## TaW3Nb2 in Cmm2, on the lattice of TaW3Mo2
r2SCAN results
near-Fermi-level density of states (DOS, window half-width ≈ 0.2 eV): 0.635 states/eV per atom
free-carrier plasma energy averaged over all directions: 6.966 eV
⟨ρλ⟩ (orientational average): 7.497 10⁻¹⁶ Ω m²

## chalcopyrite CuBSe2 in I-42d, #122, +3% uniaxial strain along [110], other dimensions held
PBEsol results
E_strain: 8.278 meV/atom
stress along the uniaxial loading direction (positive for tension): 5.158 GPa

## InBiO4 in Cmmm, #65, -1.5% biaxial strain in the (001) plane
LDA results
E_strain: 4.664 meV/atom
half-trace of the in-plane stress tensor (compression negative): -3.552 GPa

## SrTiSi2O7 in Cmcm, #63, -0.75% uniaxial strain along [001]
PBEsol results
lowest optical phonon frequency at Γ (imaginary shown as negative): 63.83 1/cm
orientationally averaged electronic relative permittivity εr,∞: 3.308
orientationally averaged refractive index in the long-wavelength limit: 1.819

## AuAg3 in I4/mmm, #139, -3% biaxial strain in the (001) plane
vdW-DF3-opt2 results
lowest optical phonon frequency at Γ (imaginary shown as negative): 88.98 1/cm

## Zn8S6TeSe in Pm, #6
PBEsol results
hole effective mass (harmonic mean over directions): 0.391 mₑ
arithmetic mean of the Voigt and Reuss shear moduli: 31.52 GPa
VRH Young's modulus: 82.51 GPa
Voigt-Reuss-Hill Poisson ratio ν_VRH: 0.309
longitudinal sound velocity vl (polycrystalline): 4.947 km/s

## Li3Lu2ScTe6 in P-31m, #162
r2SCAN+D3(BJ)-ATM results
orientationally averaged electronic relative permittivity εr,∞: 8.546
orientationally averaged refractive index in the long-wavelength limit: 2.923

## Sc2O2Te in P-3m1
r2SCAN results
E_f: -2.96 eV per atom

## Cu2SnTe3 in Imm2, +0.8% biaxial strain in the (001) plane
r2SCAN results
lattice constant a: 4.397 Å
b-axis lattice constant: 13.09 Å
c-axis lattice parameter: 6.024 Å
density ρ: 6.022 g/cm^3
mean NN distance: 2.616 Å
shortest bond length from Te to its first coordination sphere: 2.578 Å
measured: Cu2SnTe3 (Imm2): a = 4.274, b = 12.833 Å (powder XRD, on the paper's own axes); unstrained Cu2SnTe3 (cubic, F-43m): density = 6.29 g/cm³ (X-ray density, X-ray diffraction)

## NbCuNi6 in Cmmm, #65
vdW-DF-cx results
near-Fermi-level density of states (DOS, window half-width ≈ 0.4 eV): 1.232 states/eV per atom

## GeSn2Se2Te in P3m1, #156
BEEF-vdW results
average electron effective mass: 0.26 mₑ

## Ti3Si in I4/mmm, #139
WC results
E_f: -0.46 eV per atom